N12 run on Li4UO5 (space group I4/m, tetragonal), +2.25% equibiaxial strain in (001), other strain components zero (remark: without LO-TO splitting) finished: top zone-centre optical mode = 707 1/cm
MACE-MPA-0+D3(BJ) (machine-learned potential) run on ScPb2TaO6 (space group I4/m) (remark: without LO-TO splitting) finished: top zone-centre optical mode = 788 1/cm [measured: ScPb2TaO6 (Fm-3m): highest zone-centre phonon 823 cm⁻¹ (single crystal, Raman scattering)]